When cubic LiLuNiPb (F-43m, #216) is calculated with LAK, the theoretical smallest direct gap is 0.838 eV.

When monoclinic Ta2TiO6 (Cm, #8) is calculated with r2SCAN, the volume is 11.4 Å³/atom.

When rhombohedral Pd4In3 (R-3, #148) (+2.25% axial strain in the [1-100] direction) is calculated with PET-OMAD-S (machine-learned potential), the energy relative to the unstrained cell is 0.993 meV/atom and the uniaxial stress, positive in tension is 0.984 GPa.

We ran PBEsol+SOC on bcc Fe (Im-3m, #229) ((110) plane strained biaxially by +1%) and found that its density of states within about 0.2 eV of the Fermi level is 0.952 states/eV per atom, its largest spin moment on one atom is 2.099 μB and its largest orbital moment on one atom, in size is 0.045 μB. Experiment gives unstrained Fe (Im-3m) an ordered moment of 2.18 μB (for Fe, net of 3d and 4s parts, neutron diffraction).

When triclinic WSBr4 (P-1, #2) (at a pressure of 0.5 GPa) is calculated with DD-r2SCANH, the theoretical smallest direct gap is 2.777 eV.

When Au2AgCu2In (P-6m2) is calculated with r2SCAN (remark: doubtful: two programs disagree under PBEsol), the reflectance at 589 nm is 49.27 %, the extinction coefficient at 589 nm is 2.428 and the refractive index at 193 nm is 1.330.

We ran WC on La2PdSb2 (P63/mmc) (at 1.5 GPa) and found that its density of states within about 0.2 eV of the Fermi level is 0.227 states/eV per atom.

We ran M08-HX on CdZn5STe3Se2 (Pm) (on the lattice of MgZn5STe3Se2) and found that its theoretical smallest direct gap is 4.069 eV.

We ran LDA on tetragonal Sb3Ga2N5 (I-4m2, #119) and found that its theoretical band gap is 0.00 eV.

We ran rVV10 on trigonal W3TaS6Se2 (P3m1, #156) (remark: without LO-TO splitting) and found that its top optical phonon is 402 cm-1.

When cubic CuCr5Se8 (F-43m, #216) (+2.4% (001) biaxial strain, out-of-plane dimension fixed) is calculated with r2SCAN, the net moment is 1.07 μB/atom.

When rhombohedral BaPd2Ga (R-3m, #166) ((0001) plane strained biaxially by -0.5%) is calculated with r2SCAN (remark: doubtful), the lattice constant c is 16.84 Å and the shortest distance from Ba to its first shell of neighbours is 3.317 Å.

We ran PBEsol on orthorhombic LuMn2B6 (Immm, #71) and found that its density of states within about 0.2 eV of the Fermi level is 0.403 states/eV per atom, its spin polarisation near the Fermi level is 16.69 % and its largest spin moment on one atom is 0.551 μB.

We ran PBEsol on orthorhombic ordered Ba0.5Ca0.5HfO3 (Amm2, #38) and found that its volume is 13.9 Å³/atom.

We ran optB86b-vdW on Ba4Se3 (R-3m) and found that its density of states within about 0.2 eV of the Fermi level is 0.520 states/eV per atom.

We ran r2SCAN on BaCaZnSe3 (P1) (P1 order with 67% unlike pairs) and found that its mean electron mass is 0.27 m_e.

We ran r2SCAN on KLaCl4 (P4/mmm) and found that its elastic constant C33 is 41.92 GPa, its elastic constant C44 is 9.36 GPa, its Poisson's ratio (Hill average) is 0.294, its longitudinal speed of sound in a polycrystal is 4.067 km/s, its transverse speed of sound in a polycrystal is 2.195 km/s and its elastic Debye temperature is 236.9 K.

We ran r2SCAN+D3(BJ) on orthorhombic C4H10N2O4 (Pccn, #56) ((010) plane strained biaxially by -1%) and found that its lattice constant a is 7.549 Å, its lattice constant b is 8.598 Å, its lattice constant c is 10.12 Å, its density is 1.518 g/cm³, its mean distance to the nearest neighbour is 1.119 Å and its shortest distance from O to its first shell of neighbours is 1.247 Å. In experiments on C4H10N2O4 (Pccn), a = 7.782, b = 8.642, c = 10.23 Å (293 K, diffraction, on the paper's own axes).

We ran PBEsol on Co2Ir6Ni (Fmmm) and found that its net moment is 0.32 μB/atom.

We ran r2SCAN+D3(BJ) on rhombohedral Mo4ReS6Te4 (R3m, #160) and found that its volume is 20.5 Å³/atom.

When monoclinic CoRuAg16 (C2/m, #12) is calculated with MACE-MPA-0 (machine-learned potential), the volume is 17.4 Å³/atom.

We ran optPBE-vdW on tetragonal RuAu3Al4 (P4/mmm, #123) and found that its energy of formation is -0.35 eV/atom.

When tetragonal CaTiO3 (I4/mcm) is calculated with HSE06, the theoretical band gap is 3.82 eV. As measured, CaTiO3 (perovskite, Pnma) has a band gap of 3.49 eV (commercial sample).

When Pd3Cu2 (R-3m) is calculated with PBEsol, the density of states within about 0.2 eV of the Fermi level is 1.005 states/eV per atom, the shear modulus (Hill average) is 65.96 GPa, the Young's modulus (Hill average) is 177.4 GPa, the elastic constant C11 is 305.6 GPa, the elastic constant C12 is 141.7 GPa and the elastic constant C13 is 126.0 GPa.

We ran WC on Si2CN4 (Aea2) (-3% biaxial strain in the (010) plane) and found that its mean electron mass is 0.90 m_e.

We ran PBEsol+SOC on Ge2CdBi2 (I4/mmm) (on the lattice of Sn2CdBi2) and found that its density of states within about 0.2 eV of the Fermi level is 0.681 states/eV per atom.

When tetragonal AgCu2PSe4 (P-42m, #111) (in the AgCu2VSe4 lattice) is calculated with HSE06, the theoretical band gap is 0.00 eV.

We ran MEAM (force field) on hexagonal MnCo3 (P63/mmc, #194) ((0001) plane strained biaxially by -1%) and found that its volume is 11.0 Å³/atom.

We ran MS2 on trigonal KFeAlH6 (P312, #149) and found that its theoretical smallest direct gap is 2.208 eV.

We ran vdW-DF3-opt1 on orthorhombic MgLi4P2 (Cmmm, #65) and found that its theoretical band gap is 0.00 eV.

When trigonal CsZnCoH6 (P312, #149) is calculated with PBEsol+DMFT, the largest lasting moment of a d shell in the paramagnet is 0.000 μB and the largest instantaneous moment of a d shell is 1.188 μB.

We ran r2SCAN on orthorhombic ordered Mg0.25Cd0.75O (Cmmm, #65) (atomic ordering with Immm symmetry) and found that its volume is 12.2 Å³/atom.